{"formula": "Ag₂BaC₂O₆", "sg": "P3̄, No. 147", "xc": "r²SCAN+rVV10", "remark": "doubtful", "directional harmonic mean hole mass ⟨1/mh*⟩⁻¹ [m0]": 3.011}
{"formula": "AgLi₃I₄", "sg": "Pc, No. 7", "xc": "HLE16", "directional harmonic mean hole mass ⟨1/mh*⟩⁻¹ [m0]": 1.470}
{"formula": "CdCaPH", "sg": "P6₃mc, No. 186", "xc": "AK13", "directional harmonic mean hole mass ⟨1/mh*⟩⁻¹ [m0]": 1.815}
{"formula": "filled β-cristobalite-type CsTaN2", "sg": "Fd-3m", "xc": "optB88-vdW", "remark": "doubtful", "directional harmonic mean hole mass ⟨1/mh*⟩⁻¹ [m0]": 0.454}
{"formula": "monoclinic CBr4", "sg": "C2/c", "case": "at 2 GPa", "xc": "DFT (LDA)", "directional harmonic mean hole mass ⟨1/mh*⟩⁻¹ [m0]": 4.655}
{"formula": "C3H6Cl6Si3", "sg": "P-1", "case": "at 1 GPa", "xc": "r²SCAN+D3(BJ)", "directional harmonic mean hole mass ⟨1/mh*⟩⁻¹ [m0]": 2.708}
{"formula": "MnCa₂O₃", "sg": "Immm, No. 71", "xc": "DFT (LDA)", "remark": "doubtful", "directional harmonic mean hole mass ⟨1/mh*⟩⁻¹ [m0]": 6.797}
{"formula": "Sr₁₀N₄SeS₃", "sg": "P1, No. 1", "case": "under biaxial strain of -2% in the (010) plane", "xc": "AM05", "directional harmonic mean hole mass ⟨1/mh*⟩⁻¹ [m0]": 1.802}
{"formula": "Pb₇S₃SeTe₃", "sg": "R3m, No. 160", "xc": "DFT-r2SCAN", "directional harmonic mean hole mass ⟨1/mh*⟩⁻¹ [m0]": 0.224}
{"formula": "LiCa2AgCl6", "sg": "R3", "case": "+1% biaxial strain in the (0001) plane", "xc": "rSCAN", "directional harmonic mean hole mass ⟨1/mh*⟩⁻¹ [m0]": 3.597}
{"formula": "CrSnInCl₆", "sg": "P3, No. 143", "case": "strained +1.5% in shear between [11̄00] and [112̄0]", "xc": "DFT-HSE06", "remark": "doubtful", "directional harmonic mean hole mass ⟨1/mh*⟩⁻¹ [m0]": 2.312}
{"formula": "MgPb3Sn2Te6", "sg": "P3m1", "xc": "DFT-r2SCAN", "directional harmonic mean hole mass ⟨1/mh*⟩⁻¹ [m0]": 0.109, "Voigt–Reuss–Hill shear modulus [GPa]": 25.16, "Young's modulus (Voigt–Reuss–Hill average) [GPa]": 63.41, "elastic stiffness c11 [GPa]": 73.87, "elastic stiffness c12 [GPa]": 25.40}
{"formula": "C₈H₇BrO₂", "sg": "P1̄, No. 2", "case": "at p = 2 GPa", "xc": "DFT (LDA)", "remark": "doubtful", "directional harmonic mean hole mass ⟨1/mh*⟩⁻¹ [m0]": 2.346}
{"formula": "cubic spinel zinc gallium oxide", "case": "uniaxial strain ε = +0.8% along [001]", "xc": "PBEsol+U", "remark": "doubtful", "directional harmonic mean hole mass ⟨1/mh*⟩⁻¹ [m0]": 1.703}
{"formula": "Ba₂GeSe₄", "sg": "P2₁/m, No. 11", "case": "under biaxial strain of +3% in the (100) plane", "xc": "DFT-r2SCAN", "directional harmonic mean hole mass ⟨1/mh*⟩⁻¹ [m0]": 0.601, "strain-induced change in total energy [meV/atom]": 6.958, "average of the two in-plane principal stresses (tension taken as positive) [GPa]": 1.208}
{"formula": "high quartz (silicon(IV) oxide)", "case": "+1.6% axial strain along [0001] at fixed cross-section", "xc": "DFT (LDA)", "remark": "doubtful", "directional harmonic mean hole mass ⟨1/mh*⟩⁻¹ [m0]": 2.532}
{"formula": "Zn₂BeMg₂Te₅", "sg": "I4̄m2, No. 119", "xc": "DFT-r2SCAN", "directional harmonic mean hole mass ⟨1/mh*⟩⁻¹ [m0]": 0.374}
{"formula": "gaspéite (nickelous carbonate)", "case": "uniaxial strain ε = +2% along [11̄00]", "xc": "DFT-r2SCAN", "remark": "not the ground state", "directional harmonic mean hole mass ⟨1/mh*⟩⁻¹ [m0]": 1.658, "largest single-site spin moment (m_max) [Bohr magnetons]": 1.707, "strain-induced change in total energy [meV/atom]": 2.537, "tension-positive uniaxial stress [GPa]": 4.781, "measured": "NiCO3 (R-3c): ordered moment = 1.9 μB (for Ni, at 4.5 K, by neutron diffraction, on a powder)"}
{"formula": "high-temperature hexagonal barium aluminum oxide", "case": "under biaxial strain of -2.4% in the (0001) plane", "xc": "DFT-HSE06", "remark": "doubtful", "directional harmonic mean hole mass ⟨1/mh*⟩⁻¹ [m0]": 1.867}
{"formula": "lithium metaarsenite", "sg": "P4/nmm, No. 129", "xc": "MGGAC", "directional harmonic mean hole mass ⟨1/mh*⟩⁻¹ [m0]": 0.475, "median energy of optical excitations [eV]": 4.569}
{"formula": "SrLi₂GeSe₄", "sg": "I4̄2m, No. 121", "xc": "DFT-r2SCAN", "directional harmonic mean hole mass ⟨1/mh*⟩⁻¹ [m0]": 0.660, "median energy of optical excitations [eV]": 5.910}
{"formula": "wolframite-type indium orthovanadate", "sg": "P2/c, No. 13", "case": "under biaxial strain of -1% in the (100) plane", "xc": "HLE17", "directional harmonic mean hole mass ⟨1/mh*⟩⁻¹ [m0]": 1.419}
{"formula": "PbZrSr₂O₆", "sg": "C2/m, No. 12", "xc": "SOGGA11", "remark": "doubtful", "directional harmonic mean hole mass ⟨1/mh*⟩⁻¹ [m0]": 2.248}
{"formula": "C₃₈H₄₀Cl₆N₆O₂S₂", "sg": "P1̄, No. 2", "case": "at p = 2 GPa", "xc": "AM05", "directional harmonic mean hole mass ⟨1/mh*⟩⁻¹ [m0]": 0.836}